First-principles data

According to SevenNet-l3i5 (machine-learned potential), ordered CdSe$_{0.5}$Te$_{0.5}$ in R3m has a shear modulus (Hill average) of 12.58 GPa, a Young's modulus (Hill average) of 33.88 GPa, an energy relative to the P3m1 structure of -5.41 meV/atom, a Poisson's ratio (Hill average) of 0.347, a longitudinal speed of sound in a polycrystal of 3.150 km/s and a transverse speed of sound in a polycrystal of 1.525 km/s.
According to SevenNet-l3i5+D3(BJ) (machine-learned potential), ordered Ga$_{0.75}$Al$_{0.25}$Te$_{0.125}$Se$_{0.875}$ in P3m1 has a shear modulus (Hill average) of 12.66 GPa, a Young's modulus (Hill average) of 32.88 GPa, an elastic constant C11 of 71.58 GPa, an elastic constant C12 of 29.58 GPa, an elastic constant C13 of 10.50 GPa and an elastic constant C33 of 30.78 GPa.
According to SevenNet-0+D3(BJ) (machine-learned potential), CaLa$_2$ZrO$_6$ in P2$_1$/c has a shear modulus (Hill average) of 55.72 GPa and a Young's modulus (Hill average) of 145.9 GPa.
At the MACE-MPA-0 (machine-learned potential) level, AlN in Fm-3m shows a shear modulus (Hill average) of 222.4 GPa, a Young's modulus (Hill average) of 514.0 GPa, an elastic constant C11 of 445.2 GPa, an elastic constant C12 of 150.5 GPa, an elastic constant C44 of 293.2 GPa and a Poisson's ratio (Hill average) of 0.156. In experiments on AlN (P63mc), the shear modulus is 135 GPa (isotropic average of measured elastic constants), the Young's modulus is 345 GPa (bulk value) and the Poisson's ratio is 0.24 (ceramic).
At the DFT-r2SCAN level, ordered Si$_{0.5}$Ge$_{0.5}$ in P$\bar{6}$m2 shows a shear modulus (Hill average) of 62.74 GPa, a Young's modulus (Hill average) of 150.8 GPa, an elastic constant C11 of 179.4 GPa, an elastic constant C12 of 45.06 GPa and an elastic constant C13 of 26.68 GPa.
According to GFN1-xTB (tight binding), germanium has a shear modulus (Hill average) of 33.42 GPa, a Young's modulus (Hill average) of 86.40 GPa, an elastic constant C11 of 104.6 GPa, an elastic constant C12 of 51.89 GPa, an elastic constant C44 of 39.15 GPa and a Poisson's ratio (Hill average) of 0.293. As measured, it has a shear modulus of 52 GPa (300 K, sqrt(C44(C11-C12)/2) from single-crystal constants), a Young's modulus of 141 GPa (single crystal), a C11 of 131.5 GPa (298 K), a C12 of 49.23 GPa, a C44 of 66.8 GPa (diamond cubic, single crystal, 298 K, n-type, 45 ohm cm) and a Poisson's ratio of 0.28.
At the MACE-MPA-0 (machine-learned potential) level, CaAg$_5$ in P6/mmm shows a shear modulus (Hill average) of 25.77 GPa, a Young's modulus (Hill average) of 67.42 GPa, an elastic constant C11 of 88.28 GPa, an elastic constant C12 of 38.89 GPa, an elastic constant C13 of 40.04 GPa and an elastic constant C33 of 117.0 GPa.
At the MACE-MPA-0 (machine-learned potential) level, Sn4S5Se3 in Cm shows a shear modulus (Hill average) of 21.56 GPa and a Young's modulus (Hill average) of 53.53 GPa.
According to DFT-PBEsol, PbAlS$_2$F in P4/mmm has a shear modulus (Hill average) of 59.72 GPa, a Young's modulus (Hill average) of 147.8 GPa, an elastic constant C11 of 166.3 GPa, an elastic constant C12 of 65.32 GPa and an elastic constant C13 of 45.62 GPa.
At the SevenNet-0 (machine-learned potential) level, LuScTa$_2$O$_8$ in P2 shows a shear modulus (Hill average) of 60.47 GPa, a Young's modulus (Hill average) of 160.6 GPa, a Poisson's ratio (Hill average) of 0.328, a longitudinal speed of sound in a polycrystal of 5.443 km/s, a transverse speed of sound in a polycrystal of 2.757 km/s and an elastic Debye temperature of 398.1 K.
According to PET-OMat-S (machine-learned potential), Rh$_2$Co$_3$Al$_5$ in P$\bar{6}$m2 has a shear modulus (Hill average) of 33.11 GPa, a Young's modulus (Hill average) of 90.05 GPa, an elastic constant C11 of 198.6 GPa, an elastic constant C12 of 89.11 GPa, an elastic constant C13 of 64.51 GPa and an elastic constant C33 of 147.6 GPa.
At the PET-OMat-S (machine-learned potential) level, B3Al3N5P in P3m1 shows a shear modulus (Hill average) of 92.58 GPa, a Young's modulus (Hill average) of 242.3 GPa, an elastic constant C11 of 321.3 GPa, an elastic constant C12 of 184.6 GPa, an elastic constant C13 of 85.81 GPa and an elastic constant C33 of 561.9 GPa.
According to DFT-r2SCAN, ordered Ga$_{0.5}$Al$_{0.5}$N in P3m1 has a shear modulus (Hill average) of 122.4 GPa, a Young's modulus (Hill average) of 306.2 GPa, an energy relative to the Pmn21 structure of 3.41 meV/atom, a Poisson's ratio (Hill average) of 0.251 and a Vickers hardness (empirical estimate) of 18.49 GPa.
At the SevenNet-0 (machine-learned potential) level, MnIrAl2 in P4/mmm shows a shear modulus (Hill average) of 63.82 GPa, a Young's modulus (Hill average) of 171.1 GPa, an elastic constant C11 of 278.4 GPa, an elastic constant C12 of 115.6 GPa, an elastic constant C13 of 145.7 GPa and an elastic constant C33 of 236.4 GPa.
At the DFT-r2SCAN level, rock-salt SnTe in Fm-3m shows a shear modulus (Hill average) of 30.83 GPa, a Young's modulus (Hill average) of 74.95 GPa, an elastic constant C11 of 126.0 GPa, an elastic constant C12 of 2.86 GPa, an elastic constant C44 of 18.63 GPa and a Poisson's ratio (Hill average) of 0.216. Experimentally, SnTe (Fm-3m) has a shear modulus of 20.8 GPa (isotropic average of measured elastic constants), a Young's modulus of 51.2 GPa (ultrasonic pulse echo), a C11 of 109.3 GPa (298 K), a C12 of 7.5 GPa (298 K), a C44 of 11.72 GPa (298 K) and a Poisson's ratio of 0.267 (isotropic average of measured elastic constants).
At the MACE-MPA-0+D3(BJ) (machine-learned potential) level, Ga4P2AsSb in R3m (on the lattice of In4P2AsSb) shows a shear modulus (Hill average) of 24.92 GPa, a Young's modulus (Hill average) of 52.08 GPa, an elastic constant C11 of 56.60 GPa, an elastic constant C12 of 5.06 GPa, an elastic constant C13 of -0.81 GPa and an elastic constant C33 of 52.27 GPa.
According to MACE-MPA-0 (machine-learned potential), Co$_6$SnGeSi in P$\bar{6}$ has a shear modulus (Hill average) of 44.67 GPa, a Young's modulus (Hill average) of 122.2 GPa, an elastic constant C11 of 203.8 GPa, an elastic constant C12 of 128.5 GPa, an elastic constant C13 of 136.7 GPa and an elastic constant C33 of 182.4 GPa.
At the DFT-PBE level, BaSrTi2O6 in Fm-3m shows a shear modulus (Hill average) of 107.6 GPa, a Young's modulus (Hill average) of 265.5 GPa, an elastic constant C11 of 294.8 GPa, an elastic constant C12 of 101.3 GPa and an elastic constant C44 of 115.6 GPa.
At the PET-MAD-S 1.6 (machine-learned potential) level, rhombohedral germanium(II) telluride shows a shear modulus (Hill average) of 24.31 GPa, a Young's modulus (Hill average) of 57.83 GPa, an elastic constant C11 of 83.33 GPa, an elastic constant C12 of 14.94 GPa, an elastic constant C13 of 19.31 GPa and an elastic constant C33 of 31.73 GPa. In the lab, GeTe (R3m) shows a shear modulus of 23.4 GPa (ultrasonic pulse-echo time of flight) and a Young's modulus of 50.9 GPa (resonant ultrasound spectroscopy at room temperature).
At the MACE-MPA-0 (machine-learned potential) level, zirconium orthogermanate in Cmmm shows a shear modulus (Hill average) of 96.34 GPa and a Young's modulus (Hill average) of 248.4 GPa.
According to MACE-MPA-0 (machine-learned potential), HfTaNbC$_3$ in P3m1 has a shear modulus (Hill average) of 208.6 GPa, a Young's modulus (Hill average) of 517.2 GPa, an elastic constant C11 of 593.5 GPa, an elastic constant C12 of 181.8 GPa, an elastic constant C13 of 209.6 GPa and an elastic constant C33 of 590.9 GPa.
At the MACE-MPA-0 (machine-learned potential) level, Ni$_3$Fe$_3$Sn$_2$ in P$\bar{6}$m2 shows a shear modulus (Hill average) of 51.71 GPa, a Young's modulus (Hill average) of 137.7 GPa, an elastic constant C11 of 196.5 GPa, an elastic constant C12 of 109.0 GPa, an elastic constant C13 of 91.36 GPa and an elastic constant C33 of 255.6 GPa.
According to PET-MAD-S 1.6 (machine-learned potential), YSc2InN4 in R3m has a shear modulus (Hill average) of 119.1 GPa, a Young's modulus (Hill average) of 291.6 GPa, an elastic constant C11 of 353.1 GPa, an elastic constant C12 of 93.70 GPa, an elastic constant C13 of 81.12 GPa and an elastic constant C33 of 367.4 GPa.
According to MACE-MPA-0 (machine-learned potential), MoCoAl$_{10}$ in R$\bar{3}$ has a shear modulus (Hill average) of 49.96 GPa, a Young's modulus (Hill average) of 131.5 GPa, an elastic constant C11 of 178.8 GPa, an elastic constant C12 of 80.59 GPa, an elastic constant C13 of 87.33 GPa and an elastic constant C33 of 210.5 GPa.
At the SevenNet-0 (machine-learned potential) level, Na2AgCuO4 in Amm2 shows a shear modulus (Hill average) of 12.28 GPa and a Young's modulus (Hill average) of 33.41 GPa.
At the PET-OMat-S (machine-learned potential) level, ZrWO$_5$ in Pm shows a shear modulus (Hill average) of 57.01 GPa, a Young's modulus (Hill average) of 144.1 GPa, a Poisson's ratio (Hill average) of 0.264, a longitudinal speed of sound in a polycrystal of 5.507 km/s, a transverse speed of sound in a polycrystal of 3.121 km/s and an elastic Debye temperature of 424.8 K.
According to DFT-PBEsol, ordered Sc$_{0.75}$Al$_{0.25}$N in Pm (at the lattice parameters of In$_3$AlN$_4$) has a shear modulus (Hill average) of 56.76 GPa, a Young's modulus (Hill average) of 146.7 GPa, a Poisson's ratio (Hill average) of 0.293, a longitudinal speed of sound in a polycrystal of 7.767 km/s and a transverse speed of sound in a polycrystal of 4.205 km/s.
At the MACE-MPA-0 (machine-learned potential) level, ordered BaCd$_{0.5}$Hg$_{0.5}$S$_2$ in Pmn2$_1$ shows a shear modulus (Hill average) of 16.80 GPa, a Young's modulus (Hill average) of 43.11 GPa, a Poisson's ratio (Hill average) of 0.283, a longitudinal speed of sound in a polycrystal of 3.279 km/s, a transverse speed of sound in a polycrystal of 1.804 km/s and an elastic Debye temperature of 195.3 K.
According to MACE-MPA-0 (machine-learned potential), ordered ScGa$_{0.5}$Al$_{0.5}$Se$_3$ in R3 has a shear modulus (Hill average) of 26.60 GPa, a Young's modulus (Hill average) of 67.20 GPa, an elastic constant C11 of 94.43 GPa, an elastic constant C12 of 34.63 GPa, an elastic constant C13 of 23.92 GPa and an elastic constant C33 of 75.92 GPa.
According to SevenNet-l3i5 (machine-learned potential), Ag$_3$Sb in Pm$\bar{3}$m has a shear modulus (Hill average) of 12.74 GPa, a Young's modulus (Hill average) of 36.26 GPa, an elastic constant C11 of 97.49 GPa, an elastic constant C12 of 68.90 GPa, an elastic constant C44 of 11.80 GPa and a Poisson's ratio (Hill average) of 0.423.
At the MACE-MPA-0 (machine-learned potential) level, Ta3Fe3S8 in R-3m shows a shear modulus (Hill average) of 16.09 GPa, a Young's modulus (Hill average) of 44.79 GPa, an elastic constant C11 of 108.1 GPa, an elastic constant C12 of 54.99 GPa, an elastic constant C13 of 46.21 GPa and an elastic constant C33 of 110.2 GPa.
At the SevenNet-l3i5+D3(BJ) (machine-learned potential) level, BiSbSe$_3$ in R3m shows a shear modulus (Hill average) of 17.72 GPa, a Young's modulus (Hill average) of 46.13 GPa, an elastic constant C11 of 73.66 GPa, an elastic constant C12 of 30.27 GPa, an elastic constant C13 of 28.51 GPa and an elastic constant C33 of 41.77 GPa.